First-principles data

HISS run on monoclinic Zr6N5 (110) (space group C2/m), thickness t = 13.9 Å finished: electron work function = 3.30 eV
r²SCAN run on orthorhombic Zn6Ni5Mn (001) (space group Immm), thickness t = 11.3 Å finished: DOS within ~0.2 eV of EF = 0.461 states/eV per atom, near-EF spin polarization = -5.88 %, maximum local spin moment = 3.739 μ_B
LDA+U run on rock-salt neptunium monosulfide finished: DOS within ~0.4 eV of EF = 1.217 states/eV per atom, near-EF spin polarization = 72.14 %, maximum local spin moment = 3.665 μ_B [observed: ordered moment 0.9 μB (for Np)]
r²SCAN run on Nb3CN2 (space group P-6m2), neutral C vacancy, 48-atom cell finished: average outward movement of the atoms coordinating the defect site = 0.039 Å, greatest distance moved by any host atom = 0.043 Å
PBEsol run on orthorhombic NiMoB2 (001) (space group Pnma), thickness t = 4.5 Å finished: electron work function = 4.66 eV
HSE06 run on orthorhombic Ni4Pt3Fe (010) (space group Immm), thickness t = 7.5 Å finished: DOS within ~0.2 eV of EF = 0.268 states/eV per atom, near-EF spin polarization = -16.07 %, maximum local spin moment = 3.687 μ_B
PBEsol run on monoclinic Ga2Ca3Ge4 (space group C2/m), indium atom occupying a germanium lattice site (In_Ge) (next to 1 Ga and 2 Ge), 1/12 substitution finished: DOS within ~0.4 eV of EF = 0.256 states/eV per atom
PBEsol run on HfTi3Mn2 (space group P4/mmm), (101) surface, 5.7 Å film (remark: doubtful) finished: electron work function = 3.92 eV
PBEsol run on tetragonal SnPb4S5 (space group I4/m) finished: C44 = 19.75 GPa, νH = 0.267, vL (polycrystal) = 3.785 km/s, polycrystalline shear wave velocity = 2.134 km/s, Debye characteristic temperature from elastic data = 240.7 K
DD-PBE0 run on tetragonal Cu2BeBr4 (space group I-42m), selenium atom occupying a bromine lattice site (Se_Br), 1/20 substitution finished: calculated largest spacing between adjacent energy levels near the Fermi level = 2.427 eV, calculated E_LUMO − E_HOMO = 1.800 eV, net spin magnetic moment per cell = 1 μ_B, maximum local spin moment = 0.290 μ_B
HSE06 run on monoclinic TiZrN (001) (space group C2/m), thickness t = 4.9 Å finished: calculated band gap = 0.00 eV
PBEsol run on α-cristobalite GeO2 (space group P41212), (100) surface, 7.5 Å film finished: calculated band gap = 2.69 eV [observed: bulk GeO2 (rutile, P42/mnm): band gap 4.68 eV (10 K, optical absorption)]
PBEsol run on cubic Cr4CoCuS8 (space group F-43m), neutral sulfur vacancy (V_S) (next to 1 Co and 3 Cr), supercell of 28 atoms (remark: doubtful: the cells may be in different spin or electronic states, so their differences needn't come from the stated change) finished: DOS within ~0.4 eV of EF = 0.470 states/eV per atom, near-EF spin polarization = 37.70 %, net spin magnetic moment per cell = 21.92 μ_B, maximum local spin moment = 2.599 μ_B
HSE06 run on monoclinic CaGeO3 (calcium metagermanate) (space group C2/c), neutral calcium vacancy (V_Ca) (site 2 of 2), supercell of 40 atoms finished: average outward movement of the atoms coordinating the defect site = 0.215 Å, greatest distance moved by any host atom = 0.369 Å
r²SCAN run on cubic AlZnYLa (space group F-43m), neutral aluminum antisite on the yttrium site (Al_Y), 32-atom cell, chemical potentials of the pure elements finished: defect formation enthalpy ΔHf = 0.94 eV
vdW-DF2 run on tetragonal Fe7Mn (100) (space group I4/mmm), thickness t = 3.9 Å finished: calculated band gap = 0.00 eV